Crystal & Symmetry & System & Method & Remark & Computed E_gap [eV] & experiment \\
\hline
Ge4SPoTe2 & Fmm2 & - & SCAN0 & doubtful & 1.14 & - \\
O3 Sr2 V1 & P-3m1, no. 164 & - & DFT (PBEsol) & not the ground state & 0.00 & - \\
Al1 Mo1 Nb1 V1 & Ama2, no. 40 & - & v2-sregTM & - & 0.00 & - \\
YNi2B2C & I4/mmm & - & r2SCAN meta-GGA & - & 0.00 & band gap 0 eV (a metal, no gap) \\
Cs1 Fr1 H2 Pt1 & P4/nmm, no. 129 & 4 + 4 superlattice & HSE06 hybrid DFT & - & 2.03 & - \\
Mg1 O4 Sr1 & C2, no. 5 & - & DD-r²SCANH & - & 6.52 & - \\
Bi1 Cs2 S4 Sb1 & R3m, no. 160 & 1 + 1 superlattice & RS-DDH & doubtful: the k-mesh, or the interpolation on it, may be too coarse & 1.53 & - \\
Bi1 Ge1 S2 Sc1 Te2 & Imm2, no. 44 & 1 + 1 superlattice & r2SCAN meta-GGA & - & 0.00 & - \\